Simulation summary

Q: What does PET-OMat-S (machine-learned potential) give for cubic Ba2InPO6 (Fm-3m, cubic) ((001) plane strained biaxially by +1.5%)?
A: The mean atomic volume is 13.1 A^3/atom.

Q: What does hybrid DFT (HSE06) give for tetragonal NbTa7 (P4/mmm, tetragonal)?
A: The formation enthalpy is -0.01 eV atom⁻¹.

Task: estimate the RPA@r2SCAN result for ZrPt2In (Fm-3m).
Answer: formation enthalpy -0.89 eV atom⁻¹

Q: What does hybrid DFT (HSE06) give for cubic WMnFeAl (F-43m, cubic) ((001) plane strained biaxially by +1%) (remark: doubtful)?
A: The calculated smallest valence-to-conduction band gap at the same k-point is 0.481 eV.

Task: estimate the SCAN+rVV10 result for Pt3STeSe4 (P1).
Answer: mixing enthalpy with respect to R3 Pt3SSe5 and R3 Pt3STe5 11.71 meV/atom

Task: estimate the DFT (PBEsol) result for tetragonal EuMnCoP2 (I-4m2, tetragonal).
Answer: calculated density 7.514 g/cm^3, average nearest-neighbor distance 2.362 Å, lattice parameter a 3.791 Å, c lattice constant 10.08 Å and Mn-site bond length averaged over the 4 nearest neighbours 2.194 Å

Q: What does DFT (r2SCAN) give for ZnSnAs2 (P-4m2) (remark: without LO-TO splitting)?
A: The top zone-centre optical mode is 233 1/cm.

Q: What does PET-OMat-S (machine-learned potential) give for α-Cr2Zr?
A: The mean atomic volume is 15.1 A^3/atom.
In experiments on it, the volume is 15.65 Å³/atom (diffraction).

Task: estimate the HSE06+D3(BJ) result for monoclinic sulfuric acid (H2SO4) (C2/c, monoclinic).
Answer: calculated bandgap 8.42 eV

Q: What does evGW0@r2SCAN give for AlSb (F-43m) (+2.25% shear strain between [110] and [001])?
A: The calculated smallest valence-to-conduction band gap at the same k-point is 2.490 eV.
When unstrained AlSb (zincblende, F-43m) is measured, the smallest direct gap is 2.3 eV (0 K, at zone centre).

Task: estimate the rVV10 result for CoFI (P21/m).
Answer: formation enthalpy -1.04 eV atom⁻¹

Q: What does hybrid DFT (HSE06) give for L12 TiNi3 (Pm-3m, cubic) (remark: without LO-TO splitting)?
A: The top zone-centre optical mode is 275 1/cm.

Q: What does BLYP give for tetragonal SnSi6C (P-42m, tetragonal)?
A: The C44 is 62.12 GPa, the polycrystalline Poisson's ratio ν (Hill average) is 0.210, the Vickers hardness predicted by an empirical model is 8.377 GPa, the isotropic aggregate VP is 6.961 km s⁻¹, the transverse acoustic velocity vT in polycrystalline form is 4.215 km s⁻¹ and the θD from elastic constants is 511.9 K.

Q: What does HSE03 give for monoclinic Ga2Al3As5 (Cm, monoclinic) (under uniaxial strain of -2.4% in the [100] direction)?
A: The mean atomic volume is 22.7 A^3/atom.

Q: What does DFT (r2SCAN) give for ZnCd3Te4 (I-42m)?
A: The formation enthalpy is -0.56 eV atom⁻¹.

Q: What does PBE0 give for orthorhombic Na2AgCl3 (Immm, orthorhombic) ((001) plane strained biaxially by -2%)?
A: The lowest optical phonon frequency at Γ (imaginary shown as negative) is 54.40 1/cm.

Q: What does DFT (r2SCAN) give for rhombohedral NiCu2In4 (R-3m, rhombohedral) ((0001) plane strained biaxially by +1%)?
A: The lattice parameter a is 4.267 Å, the c lattice constant is 25.80 Å, the calculated density is 7.897 g/cm^3, the average nearest-neighbor distance is 2.558 Å, the shortest Cu–neighbor distance in the first coordination shell is 2.401 Å and the maximum distance from Cu to its first-shell neighbors is 2.814 Å.

Q: What does vdW-DF-cx give for MgZn5O6 (P-3m1) (at 12 GPa)?
A: The mean atomic volume is 9.2 A^3/atom.

Q: What does SevenNet-l3i5 (machine-learned potential) give for Fe2P-type Pd2Ge (shear strain of +5.4% between the [0001] and [11-20] directions)?
A: The lowest optical phonon frequency at Γ (imaginary shown as negative) is 37.57 1/cm.

Q: What does PET-OMAD-S (machine-learned potential) give for LaPdIn2 (Fm-3m)?
A: The highest Γ-point phonon frequency of the simulation cell is 157.6 1/cm.

Q: What does DFT (r2SCAN) give for D022 tantalum trialuminide (I4/mmm, tetragonal) (shear strain of +0.75% between the [100] and [001] directions)?
A: The average nearest-neighbor distance is 2.711 Å, the shortest Ta–neighbor distance in the first coordination shell is 2.712 Å and the maximum distance from Ta to its first-shell neighbors is 2.875 Å.

Task: estimate the hybrid DFT (HSE06) result for Rb2LaBiTe4 (P2/m).
Answer: mean atomic volume 40.2 A^3/atom

Task: estimate the DFT (PBEsol) result for orthorhombic Al3GaP2As2 (Amm2, orthorhombic) (under uniaxial strain of +1.6% in the [100] direction) (remark: without LO-TO splitting).
Answer: top zone-centre optical mode 417 1/cm

Task: estimate the DFT (r2SCAN) result for trigonal KNaCu2Se2 (P-3m1, trigonal).
Answer: mean atomic volume 21.9 A^3/atom